Simulation summary

When Mg5Pt6Ag [Immm] is calculated with r2SCAN, the volume per atom is 15.6 Å³/atom.
When La3Sc2Mg3 [Immm] is calculated with r2SCAN, the volume per atom is 29.6 Å³/atom.
We ran r²SCAN+rVV10 on monoclinic scandium bismuth antimonide (Sc₄Bi₃Sb) [P2/c] and found that its volume per atom is 26.4 Å³/atom.
We ran r²SCAN+rVV10 on monoclinic thallium thulium scandium telluride (Tl₃Tm₂ScTe₆) [C2/m] and found that its volume per atom is 32.5 Å³/atom.
When Ti2VIr [Ama2] is calculated with r2SCAN, the volume per atom is 14.9 Å³/atom.
We ran r2SCAN on Mn3IrGe [P213] and found that its volume per atom is 14.6 Å³/atom.
We ran r2SCAN on tetragonal Ni-Au-Zn compound NiAuZn₆ [P4/mmm] and found that its volume per atom is 13.7 Å³/atom.
When monoclinic copper scandium tin sulfide (CuScSnS₃) [P2₁/m] is calculated with r2SCAN, the volume per atom is 20.2 Å³/atom.
We ran r²SCAN+rVV10 on trigonal At₆VZr [P3̄1m] and found that its volume per atom is 40.1 Å³/atom.
We ran r2SCAN on triclinic Ni-Rh-Ir compound Ni₂Rh₃Ir₂ [P1̄] and found that its volume per atom is 13.1 Å³/atom.
We ran r2SCAN on Y4CNSe2 [P2/m] and found that its volume per atom is 19.5 Å³/atom.
We ran r²SCAN+U+rVV10 on MnInIBr4 [C2/m] and found that its volume per atom is 36.1 Å³/atom.
We ran r²SCAN+rVV10 on orthorhombic francium potassium indium antimonide (Fr₂KInSb₂) [Ibam] and found that its volume per atom is 42.9 Å³/atom.
We ran r2SCAN on cubic samarium oxide (Sm₂O₃) [Ia3̄] and found that its volume per atom is 16.3 Å³/atom. As measured, it has a volume of 16.25 Å³/atom (diffraction).
We ran r²SCAN+rVV10 on triclinic C₂₆H₃₆N₂O₆P₂ [P1̄] and found that its volume per atom is 8.8 Å³/atom.
When monoclinic lithium copper ruthenium fluoride (LiCuRuF₆) [Pc] is calculated with r2SCAN, the volume per atom is 11.2 Å³/atom.
We ran r²SCAN+rVV10 on rhombohedral tantalum telluride (TaTe₂) [R3m] and found that its volume per atom is 27.6 Å³/atom. Measurements on TaTe2 (C2/m) find a volume of 26.32 Å³/atom (diffraction).
We ran r2SCAN on CaPt4Au [F-43m] and found that its volume per atom is 17.8 Å³/atom.
When Au2InGe [Pmmn] is calculated with r2SCAN, the volume per atom is 20.7 Å³/atom.
We ran r²SCAN+rVV10 on FrSbO3 [R-3] and found that its volume per atom is 21.5 Å³/atom.
We ran r²SCAN+rVV10 on triclinic yttrium iridium chloride (Y₆IrCl₁₀) [P1̄] and found that its volume per atom is 27.4 Å³/atom.
When tetragonal La-Sc-Mg compound La₅ScMg₂ [I4/mmm] is calculated with r2SCAN, the volume per atom is 32.8 Å³/atom.
When RaCa2MgSi2O8 [P-3] is calculated with r2SCAN, the volume per atom is 12.6 Å³/atom.
We ran r2SCAN on NpSn3 [Pm-3m] and found that its volume per atom is 25.7 Å³/atom. When it is measured, the volume is 24.77 Å³/atom (diffraction).